Simulation summary

crystal	symmetry	case	theory	remark	result	experiment
RbSnIO6	#149	-	DFT-r2SCAN	-	cell volume per atom 17.1 Å3/atom	-
Mg2Rh	#139	-	DFT-PBEsol	-	ρ_calc 5.00 g/cm3; density of states at the Fermi level 0.32 per eV per atom	-
Sn2WO5	#12	-	DFT-r2SCAN	-	cell volume per atom 16.7 Å3/atom	-
Au2TlSb	P-6m2	-	PBEsol with the coupling to phonons	-	Sommerfeld coefficient 5.42 mJ/(mol K²)	-
Cu3Cl4	#121	-	B3LYP	-	cell volume per atom 23.5 Å3/atom	-
CaPa2N4	#62	-	DFT-r2SCAN	without LO-TO splitting	maximum zone-center phonon frequency (no LO-TO splitting) 708 cm-1	-
Rb2OTe	P31m	-	DFT-HSE06	-	computed bandgap energy 3.24 eV	-
TlCl	#63	-	optB86b-vdW	-	cell volume per atom 30.0 Å3/atom	TlCl (Pm-3m): volume 29.68 Å³/atom (diffraction)
Li3Ce3BeB2	#189	-	DFT-r2SCAN	-	transport spin polarization (negative if minority spins dominate) 0.0 %	-
BiNbS2	#160	-	r2SCAN, from the Fermi surface	-	⟨ωp⟩ 5.03 eV	-
NaLi2PS4	#33	temperature: 300	Boltzmann equation in PET-MAD, on a structure that the potential relaxed and DFT didn't	-	direction-averaged lattice thermal conductivity at 300 K from the phonon BTE with a machine-learning interatomic potential 0.94 W/(m K); largest principal value of the lattice thermal conductivity tensor at 300 K (machine learning interatomic potential, phonon BTE) 1.13 W/(m K); lowest directional lattice thermal conductivity at 300 K from the Boltzmann transport equation with a machine-learning interatomic potential 0.79 W/(m K); ratio of maximum to minimum directional lattice thermal conductivity at 300 K from the Boltzmann transport equation with a machine learning interatomic potential 1.43; directionally averaged lattice thermal conductivity κL of the isotopically pure crystal at 300 K from the phonon BTE with an ML potential 0.95 W/(m K); mean frequency-normalised phonon linewidth at 300 K from MLIP-based Boltzmann transport 4.2 %	-
ZrTiSb	#129	-	r2SCAN+rVV10	-	magnetization M 0.00 μ_B/atom	-
Li2BaBi2	#129	wavelength: 633, thickness: 10	r2SCAN, from the optical spectrum	-	Drude plasma frequency 4.35 eV	-
CsTaO3	#63	-	DFT-r2SCAN	-	cell volume per atom 21.7 Å3/atom	-
SrLa4Ti4O15	#150	-	DFT-r2SCAN	-	G-modulus 73 GPa; Young's modulus E 192 GPa	-
CsPbI3	#63	-	r2SCAN+rVV10	-	lowest optical phonon frequency 24 cm-1; highest phonon frequency 121 cm-1	-
Ca4Ga3Si5	#187	-	DFT-r2SCAN	-	hyperbolic bandwidth 0.00 eV; chroma C* 16; L* colour parameter 62; redness (a*) 3; b* (yellowness/blueness) -16; smallest eigenvalue of the plasma frequency tensor 3.15 eV	-
SbI3Cl8	#2	-	r2SCAN+rVV10	-	cell volume per atom 31.1 Å3/atom	volume 31.29 Å³/atom (diffraction)
CsPbClF2	Cm	-	DFT-r2SCAN	-	high-frequency dielectric constant ε∞ 2.99	-
La2Au	#36	-	DFT-PBEsol	-	logarithmic average phonon frequency ω_log 7.3 meV; defect-free London length λL 88 nm; ξ0 (clean limit) 168 nm; spread of SC gap Δ(k) over the FS 24 %; λ⟨ω²⟩ 48 meV²	-
Mo2TcB2	#127	-	anisotropic Eliashberg theory in PBEsol	-	Tc (aniso. Eliashberg) 13.6 K	-
defect chalcopyrite HgGa2S4	#82	-	an optimally tuned hybrid with spin-orbit coupling	-	computed bandgap energy 2.99 eV	band gap 2.84 eV (300 K, same data interpreted as direct gap, unpolarized, optical measurements)
RhIrAl2	#225	-	phonons alone in r2SCAN, at 300 K	-	electron MFP at 300 K 62.2 nm	-
cubic RuTe2	-	-	DFT-r2SCAN	-	bulk modulus K 120 GPa	-
PtBe2	I4/mmm	-	DFT-PBE	-	ρ_calc 11.18 g/cm3; formation energy ΔEcp relative to the most competing phases 86 meV per atom; cohesive energy of the solid 4.84 eV per atom; density of states at the Fermi level 0.44 per eV per atom	-
Hg2BOF3	Pnma	-	DFT-HSE06	-	computed Eg (direct) 3.25 eV	-
NaAsSe2	Cc	-	DD-RSH-CAM with spin-orbit coupling	-	computed bandgap energy 2.06 eV	NaAsSe2 (Pc): band gap 1.75 eV (powder, optical absorption edge)
Re3BeAlSi4	#129	-	DFT-r2SCAN	-	ρ_calc 10.26 g/cm3; cohesive energy of the solid 5.85 eV per atom; density of states at the Fermi level 0.06 per eV per atom	-
RbNaNb2O6	Pm	-	G0W0@r2SCAN	-	minimum direct gap from r²SCAN-based G₀W₀ 4.12 eV; energy of the minimum direct gap above Eg in r²SCAN-based G₀W₀ 0.38 eV	-
Tl2NiSiS4	I4/mcm	-	DFT-HSE06	-	computed bandgap energy 0.96 eV	-
Ba(N3)Cl	P21/m	-	DFT-HSE06	-	computed Eg (direct) 5.59 eV; ρ_calc 3.62 g/cm3; formation energy ΔEcp relative to the most competing phases 52 meV per atom	-
LiB3	#140	-	DFT-r2SCAN	-	ρ_calc 1.76 g/cm3; formation energy ΔEcp relative to the most competing phases -75 meV per atom; cohesive energy of the solid 5.31 eV per atom	-